LaRhGe (P4/nmm, no. 129) by r2SCAN+rVV10 => formation energy -0.93 eV/atom
IrGa (P6₃/mmc, no. 194) by WC => average volume per atom 15.8 A^3/atom [measured: IrGa (Pm-3m): volume 13.55 Å³/atom (diffraction)]
GeSi₅ (Imm2, no. 44) by DFT-r2SCAN => formation energy 0.00 eV/atom
alpha-diplatinum silicide, uniaxial strain ε = +2% along [001] by rev-vdW-DF2 => average volume per atom 15.8 A^3/atom [measured: unstrained Pt2Si (I4/mmm): volume 15.49 Å³/atom (diffraction)]
ordered Mg₀.₂Zn₀.₈O (I4/mmm, no. 139), under biaxial strain of +1.5% in the (100) plane, other dimensions fixed by DFT-r2SCAN => strain-induced change in total energy 5.813 meV per atom, mean in-plane stress (negative in compression) 6.131 GPa
AuGeTe₄ (C2/m, no. 12), -1.2% (010) biaxial strain by DFT-r2SCAN => average volume per atom 26.7 A^3/atom
gadolinium vanadate (P4/nbm, no. 125) by DFT-r2SCAN => lowest optical-branch frequency at the BZ center (negative for an imaginary mode) 104.2 cm-1
CsRb₂Bi (Fm3̄m, no. 225) by DFT-PBEsol (remark: without LO-TO splitting) => maximum zone-center phonon frequency (no LO-TO splitting) 71 cm-1
CaPd2Ga3 (P6/mmm) by DFT-PBEsol => elastic tensor component C33 219.5 GPa, elastic tensor component C44 47.02 GPa, Drude plasma energy ħω_p averaged over directions 5.780 eV, ωp (basal plane) 5.695 eV, Drude plasma energy ħω_p along the c axis 5.947 eV, ρ × λ (directional average) 10.86 10⁻¹⁶ Ω m²
4H-zinc sulphide, uniaxial strain ε = +2.4% along [112̄0] by HSE06+BSE => 589 nm refractive index with excitonic contributions included 2.568 [measured: unstrained ZnS (zincblende, F-43m): refractive index 2.25 (at 10600 nm)]
Ca2SnF8 (C2/m) by DD-RSH-CAM => calculated band gap Eg 11.41 eV
RbZn4P2As (P4/mmm) by DFT-PBEsol (remark: without LO-TO splitting) => maximum zone-center phonon frequency (no LO-TO splitting) 311 cm-1
CdSiF₆ (R3̄, no. 148), under biaxial strain of +2% in the (101̄0) plane, other dimensions fixed by DFT-PBEsol => strain-induced change in total energy 2.233 meV per atom, mean in-plane stress (negative in compression) 1.338 GPa
Hf2Au3 (P4/nmm), on the lattice of Ti2Au3 by DFT-PBEsol (remark: without LO-TO splitting) => maximum zone-center phonon frequency (no LO-TO splitting) 199 cm-1
LuSbO4 (C2/c) by r2SCAN+D3(BJ)-ATM => formation energy -2.60 eV/atom
Ca₂PtBi₃ (R32, no. 155) by PET-OMat-S (machine-learned potential) (remark: doubtful: this method may have relaxed the cell to another structure than the given one) => average volume per atom 31.0 A^3/atom
SrRh2Sb2 (P3221) by DFT (LDA) => average volume per atom 23.4 A^3/atom
LiHfPdAl (F4̄3m, no. 216) by vdW-DF-cx => average volume per atom 15.6 A^3/atom
Rb₃RhH₆ (Fm3̄m, no. 225), uniaxial strain ε = -1.6% along [110] by MACE-MPA-0 (machine-learned potential) => average volume per atom 16.0 A^3/atom
Rb₂AuCuTe₂ (C2/m, no. 12) by DFT-PBEsol => low-frequency dielectric constant 8.8
Cu₂ZnGeSe₃Te (Cm, no. 8), fixed Cu₂CdGeSe₃Te cell by vdW-DF => mean density of states in a window of roughly ±0.2 eV centred on EF 0.071 states/eV per atom
Pb₃Cd₂S₅ (R3̄m, no. 166) by PET-OMAD-S (machine-learned potential) (remark: without LO-TO splitting) => maximum zone-center phonon frequency (no LO-TO splitting) 252 cm-1
Ti₄InN₂S (P6̄m2, no. 187) by DFT-r2SCAN => resistivity ρ at 300 K 33.3 micro-ohm cm
LaSc₅N₆ (P3̄m1, no. 164) by PET-MAD-S 1.6 (machine-learned potential) => compression modulus 173 GPa
V4Rh (C2/m) by AM05 => calculated band gap Eg 0.00 eV
ordered AlP₀.₂₅As₀.₇₅ (P4̄m2, no. 115), +2% (001) biaxial strain by WC => calculated Eg (direct) 1.156 eV
titanite-type CaGe₂O₅ (C2/c, no. 15), uniaxially strained by -3% along [010], zero transverse strain by AM05 => calculated band gap Eg 3.13 eV
GeV₂S₄Se₂ (P3̄m1, no. 164) by vdW-DF2 => formation energy -0.61 eV/atom
Cu₂CdTiS₂Se₂ (Fmm2, no. 42) by PET-OMat-S+D3(BJ) (machine-learned potential) => Hill-averaged shear modulus GH 14.91 GPa, Young's modulus (Voigt–Reuss–Hill average) 41.91 GPa, polycrystalline Poisson's ratio ν (Hill average) 0.405, aggregate compressional wave velocity VP 4.335 km s⁻¹, transverse wave speed cT in a polycrystalline solid 1.729 km s⁻¹, θD from elastic constants 210.7 K
Al3BN2As2 (P3m1) by DFT-HSE06 => mean density of states in a window of roughly ±0.2 eV centred on EF 0.059 states/eV per atom, Hill-averaged shear modulus GH 75.54 GPa, Young's modulus (Voigt–Reuss–Hill average) 190.2 GPa, elastic tensor component C11 244.2 GPa, elastic tensor component C12 70.67 GPa, elastic tensor component C13 64.01 GPa
SnCdTe₂ (P3m1, no. 156), +3% (0001) biaxial strain by rVV10 (remark: without LO-TO splitting) => maximum zone-center phonon frequency (no LO-TO splitting) 156 cm-1
CaCrF₆ (R3̄m, no. 166), fixed SrCrF₆ cell by PBEsol+SOC => mean density of states in a window of roughly ±0.2 eV centred on EF 0.829 states/eV per atom, largest atomic spin magnetic moment 1.923 μB, magnitude of the largest atomic orbital magnetic moment 0.129 μB